Simulation summary

formula, symmetry, case, theory, remark, magnetic moment [μ_B/atom], lab value
PdNi2Al, P4/mmm, at 5 GPa, r²SCAN+SOC, -, 0.20, -
FeTe, P6_3/mmc, -, r²SCAN+rVV10, -, 1.35, -
Li2NiO2, P-3m1, -, EV93, -, 0.40, -
TiFeO3, Amm2, -, HSEsol, -, 0.80, -
NaRhF6, R-3, -, r²SCAN+rVV10, -, 0.25, -
KGdTe2, R-3m, +1.6% uniaxial strain along [0001], TASK, -, 1.75, -
PdNiAgSn, I-4m2, on the lattice of PdNiCuSn, mBEEF, -, 0.00, -
corundum V2O3, R-3c, "+2% biaxial strain in the (11-20) plane, other dimensions held", optB88-vdW, -, 0.45, -
CrSiTe3, R-3, "+2.4% uniaxial strain along [1-100], other dimensions held", HSE06+D3(BJ), -, 0.60, "unstrained CrSiTe3 (R-3): saturation moment per atom 0.56 μB (single crystal, 2 K, vibrating sample magnetometry)"
Cu2Co2PtNi, P4/mmm, +1% biaxial strain in the (001) plane, r²SCAN, -, 0.75, -
Ru2Co, C2/c, -, r²SCAN+rVV10, -, 0.54, -
ScMn5, F-43m, -, r²SCAN-L, not the ground state, 2.87, -